With r²SCAN+rVV10, we obtain for the (001) face of lakargiite (CaZrO₃) an ionization energy of 6.16 eV.
Calculations on Mg3Au2Hg in P4/mmm with r²SCAN yield a V/N of 18.4 A^3/atom.
With Boltzmann equation in PET-MAD, on a structure that the potential relaxed and DFT didn't, we obtain for tetragonal CdBeSe₂ in I4̄2d, #122 (temperature: 300) an orientationally averaged κph at T = 300 K from the BTE with MLIP force constants of 7.62 W m⁻¹ K⁻¹, a MLIP-BTE lattice thermal conductivity κL in the best-conducting direction at 300 K of 8.11 W m⁻¹ K⁻¹, a LTC in the most thermally resistive direction at 300 K from the phonon Boltzmann equation with MLIP force constants of 6.63 W m⁻¹ K⁻¹, a MLIP-based Boltzmann-transport lattice thermal conductivity anisotropy (highest/lowest direction) at 300 K of 1.22, a mean lattice contribution to the thermal conductivity at 300 K with all elements monoisotopic (Boltzmann equation, machine-learnt potential) of 7.87 W m⁻¹ K⁻¹ and a MLIP-predicted mean relative line width of the phonon modes at 300 K from the Peierls-Boltzmann equation of 0.85 %.
With r²SCAN, we obtain for the (201) face of monoclinic Ta₂V₂C₃ in C2/m, #12 a WF of 3.77 eV.
With r²SCAN, we obtain for tetragonal ZrNi₂Si₂ in I4/mmm, #139 a bulk modulus K of 184 GPa.
Measurements on CaTiO3 (Pnma) find a volume of 11.18 Å³/atom (diffraction). Calculations on perovskite CaTiO₃ in Pnma, #62 with PBE0 yield a V/N of 11.1 A^3/atom.
Calculations on ilmenite-type CdGeO₃ with HSE yield a calculated VBM–CBM gap of 3.38 eV.
Calculations on Ba3Mn2RuO9 in C2/m with r²SCAN+U yield a maximum on-site magnetic moment of 2.97 μB, a Js of 0.00 T and an energy change from FM to the most stable non-FM ordering of -74 meV per magnetic atom.
As measured, Na2SiO3 (Cmc21) has a density of 2.614 g/cm³. With r²SCAN+rVV10, we obtain for orthorhombic Na₂SiO₃ in Cmc2₁, #36 a theoretical density of 2.68 g/cm^3, a formation energy ΔEcp relative to the most competing phases of -47 meV atom⁻¹ and a cohesive energy Ec of 5.19 eV atom⁻¹.
With r²SCAN, we obtain for the (011) face of triclinic ZnMoO₄ a specific surface energy of 0.40 J m-2.
Calculations on La3AsS2 in Immm with phonons alone in r²SCAN, at 300 K yield an electron mean free path λ at 300 K (r2SCAN, with any SOC correction) of 9.0 nm and a phonon-limited electrical resistivity at 300 K of 18.07 uOhm cm.
With r²SCAN+rVV10, we obtain for Sr3Al2Sn2 in Immm a net magnetic moment μ of 0.00 Bohr magnetons per atom.
Calculations on CaCrO3 in Pnma with r²SCAN yield a calculated VBM–CBM gap of 0.41 eV.
Calculations on the (001) face of tetragonal Hf₃Zr₂Si₄ in P4₁2₁2, #92 with r²SCAN yield a specific surface energy of 2.15 J m-2.
Calculations on tetragonal LaRhP in I4₁md, #109 with r²SCAN, at 300 K with vibrations yield a r2SCAN volume at 300 K including vibrational effects of 20.74 A^3/atom.
With HSE, we obtain for tetragonal PbZr₂O₂ in I4/mmm, #139 an enthalpy of formation of -2.16 eV atom⁻¹.